DFT results

Formula & Space group & experiment & Functional & Remark & Result \\
\hline
MgSr$_2$S$_3$ & P-3m1 & - & hybrid DFT (HSE06) & - & theoretical band-gap energy 3.4 eV \\
MnPoO3 & Pnma & - & DFT (r2SCAN) & - & mass density 8.02 g/cm^3; formation energy ΔE$_{cp}$ relative to the most competing phases 144 meV per atom; E$_{coh}$ 4.20 eV per atom \\
ZrScMnF$_9$ & P3m1 & - & DFT (r2SCAN) & the magnetic order is undecided & largest atomic magnetic moment 4.19 μB; volume magnetization μ$_{0M}$ 0.28 T; E(lowest non-FM order) − E(FM) 0.0 meV per magnetic atom \\
La$_3$RbO$_5$ & P6$_3$mc & - & DFT (r2SCAN) & - & formation energy -3.3 eV per atom \\
Au$_2$RbCsCl$_6$ & I-4m2 & - & hybrid DFT (HSE06) & - & theoretical band-gap energy 0.9 eV \\
AlLuSrO$_4$ & C2/m & - & DFT (r2SCAN) & - & mass density 7.25 g/cm^3; formation energy ΔE$_{cp}$ relative to the most competing phases 64 meV per atom; E$_{coh}$ 6.43 eV per atom \\
HfScGe$_2$ & Amm2 & - & DFT (r2SCAN) & - & formation energy -0.8 eV per atom \\
RuThCrO$_6$ & P-31c & - & r²SCAN+rVV10 & - & largest atomic magnetic moment 2.26 μB; volume magnetization μ$_{0M}$ 0.00 T; E(lowest non-FM order) − E(FM) -107 meV per magnetic atom \\
Fe$_2$LuO$_4$ & P1 & Fe2LuO4 (R-3m): band gap 0.5 eV (optical spectroscopy) & r²SCAN+U & - & theoretical band-gap energy 0.5 eV \\
VCrF$_4$ & C2/m & - & r²SCAN+U & - & theoretical E$_g$ (direct) 2.12 eV \\
KOs2O6 & P4/mmm & - & DFT (r2SCAN) & - & formation energy -1.2 eV per atom \\
Na3MgNbO5 & C2/m & - & DFT (r2SCAN) & - & net magnetization 0.0 Bohr magnetons per atom \\
SnEu$_3$O & Pm-3m & - & DFT (r2SCAN) & - & bulk modulus B 56 GPa \\
Nb$_2$YLaO$_8$ & I-4 & - & hybrid DFT (HSE06) & - & theoretical E$_g$ (direct) 5.61 eV \\
Ti$_7$Pb$_6$CaO$_{21}$ & P4mm & - & r²SCAN+rVV10 & - & modulus of rigidity 55 GPa; modulus of elasticity 140 GPa \\
Fe2SeI4 & C2 & - & DFT (r2SCAN) & - & theoretical band-gap energy 1.2 eV \\
TaTi$_2$C$_2$ & P6$_3$mc & - & DFT (r2SCAN) & the magnetic order is undecided & largest atomic magnetic moment 0.27 μB; volume magnetization μ$_{0M}$ 0.15 T; absolute value of the spin polarization at E$_F$ 50 %; E(lowest non-FM order) − E(FM) 1.9 meV per magnetic atom \\
ZnCoMnGe & I-4m2 & - & DFT (r2SCAN) & - & net magnetization 0.0 Bohr magnetons per atom \\
PdMnF$_5$ & P-1 & - & hybrid DFT (HSE06) & - & theoretical E$_g$ (direct) 2.88 eV \\
Sn$_3$La$_6$I$_2$Cl$_4$ & P-3m1 & - & r²SCAN+rVV10 & - & volume 34 A^3/atom \\
Ruddlesden-Popper Zr$_3$Ba$_4$S$_{10}$ & I4/mmm & - & hybrid DFT (HSE06) & - & theoretical E$_g$ (direct) 1.57 eV \\
Sc$_5$As$_3$P & P6$_3$/mcm & - & DFT (r2SCAN) & - & theoretical band-gap energy 0.0 eV \\
chromium(II) fluoride (CrF$_2$) & P2$_1$/c & volume 12.96 Å³/atom (diffraction) & r²SCAN+U+rVV10 & - & volume 13 A^3/atom \\
cadmium ferrite (CdFe$_2$O$_4$) & - & - & r²SCAN+rVV10 & - & bulk modulus B 174 GPa \\